Calculated properties

Within DFT-PBEsol, Fe5Ni3 intermetallic in C222, no. 21 is found to have a density of states within about 0.2 eV of the Fermi level of 0.911 states/eV per atom, a spin polarisation near the Fermi level of -43.20 % and a largest spin moment on one atom of 2.545 μB.
Within AM05, gold sulfide (Au8S) in Immm, no. 71 is found to have a density of states within about 0.2 eV of the Fermi level of 0.335 states/eV per atom.
Within DFT-PBE, titanium nickel silicide (TiNiSi2) in P4/mmm, no. 123 (+0.75% biaxial strain in the (010) plane) is found to have a density of states within about 0.2 eV of the Fermi level of 0.495 states/eV per atom and a mean Fermi velocity of 4.165 10⁵ m/s.
lead nickel oxide (PbNi2O3) in Cmmm, no. 65 (at 2 GPa) was studied in DFT-r2SCAN, where its density of states within about 0.2 eV of the Fermi level equals 0.391 states/eV per atom, its spin polarisation near the Fermi level equals -33.93 % and its largest spin moment on one atom equals 0.574 μB.
β-tin Si was studied in optB88-vdW, where its density of states within about 0.2 eV of the Fermi level equals 0.356 states/eV per atom, its mean Fermi velocity equals 12.64 10⁵ m/s, its Drude plasma energy (mean over directions) equals 10.38 eV, its Drude plasma energy (in the basal plane) equals 10.30 eV, its Drude plasma energy (along c) equals 10.53 eV and its resistivity times mean free path, ρλ (mean over directions) equals 6.382 10⁻¹⁶ Ω m².
lead osmium arsenide (PbOsAs2) in R3m, no. 160 (at 4 GPa) was studied in LDA (VWN), where its density of states within about 0.2 eV of the Fermi level equals 0.706 states/eV per atom and its mean Fermi velocity equals 4.378 10⁵ m/s.
Within DFT-PBE, SiPb in I-4m2, no. 119 is found to have a density of states within about 0.2 eV of the Fermi level of 0.463 states/eV per atom and a mean Fermi velocity of 11.90 10⁵ m/s.
tungsten molybdenum selenide (WMoSe6) in P4/mmm, no. 123 was studied in BLYP (remark: doubtful), where its density of states within about 0.2 eV of the Fermi level equals 0.721 states/eV per atom.
bismuth niobium selenide (BiNbSe4) in P-6m2, no. 187 was studied in PBE+D3(BJ), where its density of states within about 0.2 eV of the Fermi level equals 0.847 states/eV per atom.
Within DFT-PBEsol, PdAu2In3 intermetallic in R3m, no. 160 is found to have a density of states within about 0.2 eV of the Fermi level of 0.404 states/eV per atom.
As measured, Fe (Im-3m) has an ordered moment of 2.18 μB (for Fe, net of 3d and 4s parts, neutron diffraction). α-Fe was studied in DFT-PBEsol, where its density of states within about 0.2 eV of the Fermi level equals 0.948 states/eV per atom, its mean Fermi velocity equals 4.142 10⁵ m/s, its spin polarisation near the Fermi level equals 45.18 % and its largest spin moment on one atom equals 2.101 μB.
Within DFT-PBEsol, zirconium tantalum niobium nitride (ZrTaNb2N4) in R-3m, no. 166 (at 12 GPa) is found to have a density of states within about 0.2 eV of the Fermi level of 0.373 states/eV per atom.
ZrW4C5 in P-6m2 (on the lattice of NbW4C5) was studied in DFT-PBEsol, where its density of states within about 0.2 eV of the Fermi level equals 0.336 states/eV per atom.
Within DFT-PBE, HfMoNi intermetallic in Imma, no. 74 (-1.5% biaxial strain in the (001) plane) is found to have a density of states within about 0.2 eV of the Fermi level of 1.000 states/eV per atom.
Within rev-vdW-DF2, an ultrathin sheet of tantalum tin selenide (TaSnSe4) is found to have a density of states within about 0.2 eV of the Fermi level of 0.444 states/eV per atom.
Within DFT-PBEsol, Ru2FeV in Fm-3m is found to have a density of states within about 0.2 eV of the Fermi level of 0.940 states/eV per atom, a mean Fermi velocity of 3.018 10⁵ m/s, a spin polarisation near the Fermi level of -6.47 %, a shear modulus (Hill average) of 108.5 GPa, a Young's modulus (Hill average) of 284.7 GPa and an elastic constant C11 of 360.2 GPa.
Within DFT-PBE, titanium tantalum niobium nitride (TiTaNbN3) in Imm2, no. 44 (+3.6% biaxial strain in the (010) plane, other dimensions held) is found to have a density of states within about 0.2 eV of the Fermi level of 0.354 states/eV per atom.
Si7C in P-43m, no. 215 was studied in DFT-PBE (remark: doubtful), where its density of states within about 0.2 eV of the Fermi level equals 0.048 states/eV per atom.
Within DFT-PBEsol, In2MnFeO6 in P-6m2 (+3% biaxial strain in the (0001) plane) is found to have a density of states within about 0.2 eV of the Fermi level of 0.226 states/eV per atom, a spin polarisation near the Fermi level of 21.42 %, a largest spin moment on one atom of 3.857 μB, an energy relative to the unstrained cell of 17.07 meV/atom and a mean in-plane stress, positive in tension of 7.630 GPa.
nickel silicide (NiSi) in Pmmn, no. 59 was studied in DFT (LDA), where its density of states within about 0.2 eV of the Fermi level equals 0.273 states/eV per atom and its mean Fermi velocity equals 5.893 10⁵ m/s.
Within DFT (LDA), cobalt boride (CoB) in Pnma, no. 62 (-3.6% uniaxial strain along [100]) (remark: doubtful) is found to have a density of states within about 0.2 eV of the Fermi level of 0.110 states/eV per atom.
tantalum nitride (TaN) in P63/mmc, no. 194 (-0.5% biaxial strain in the (11-20) plane) was studied in DFT-r2SCAN, where its density of states within about 0.2 eV of the Fermi level equals 0.145 states/eV per atom, its energy relative to the unstrained cell equals 1.316 meV/atom and its mean in-plane stress, positive in tension equals -3.647 GPa.
Measurements on PtTe2 (P-3m1) find a plasma energy of 3.43 eV (in the basal plane, 10 K, Drude-Lorentz fit to infrared conductivity) and a plasma energy of 3.43 eV (in the basal plane, at 10 K, from infrared reflectivity, on a single crystal). platinum telluride (PtTe2) in P-3m1, no. 164 was studied in vdW-DF-cx, where its density of states within about 0.2 eV of the Fermi level equals 0.449 states/eV per atom, its Drude plasma energy (mean over directions) equals 4.716 eV, its Drude plasma energy (in the basal plane) equals 4.846 eV, its Drude plasma energy (along c) equals 4.446 eV, its resistivity times mean free path, ρλ (mean over directions) equals 16.21 10⁻¹⁶ Ω m² and its resistivity times mean free path, ρλ (in the basal plane) equals 15.86 10⁻¹⁶ Ω m².
GaAlNAs in P-6m2, no. 187 was studied in DFT-PBEsol (remark: doubtful), where its density of states within about 0.2 eV of the Fermi level equals 0.030 states/eV per atom.
Within DFT-PBE, hafnium tantalum tungsten carbide (HfTaWC) in P-6m2, no. 187 is found to have a density of states within about 0.2 eV of the Fermi level of 0.868 states/eV per atom.
rock-salt VC in Fm-3m (at 15 GPa) was studied in optB88-vdW, where its density of states within about 0.2 eV of the Fermi level equals 0.549 states/eV per atom and its mean Fermi velocity equals 4.735 10⁵ m/s.
sodium chromium fluoride (NaCrF3) in Cmcm, no. 63 was studied in DFT-PBE, where its density of states within about 0.2 eV of the Fermi level equals 0.522 states/eV per atom, its spin polarisation near the Fermi level equals 100 % and its largest spin moment on one atom equals 3.689 μB.
lead phosphide (Pb5P) in R32, no. 155 was studied in DFT-PBEsol, where its density of states within about 0.2 eV of the Fermi level equals 0.524 states/eV per atom.
Ni4AgCuSn2 intermetallic in R-3m, no. 166 (-0.8% biaxial strain in the (0001) plane) was studied in DFT (LDA), where its density of states within about 0.2 eV of the Fermi level equals 0.562 states/eV per atom.
NiCu2Al intermetallic in F-43m, no. 216 was studied in DFT-PBEsol, where its density of states within about 0.2 eV of the Fermi level equals 0.396 states/eV per atom and its mean Fermi velocity equals 8.169 10⁵ m/s.
Within SCAN, calcium lead niobium oxide (CaPbNb2O6) in Amm2, no. 38 is found to have a density of states within about 0.2 eV of the Fermi level of 0.334 states/eV per atom.
Fe3Pb intermetallic in Fm-3m, no. 225 was studied in DFT-r2SCAN, where its density of states within about 0.2 eV of the Fermi level equals 1.016 states/eV per atom, its mean Fermi velocity equals 2.755 10⁵ m/s, its spin polarisation near the Fermi level equals -70.71 % and its largest spin moment on one atom equals 2.858 μB.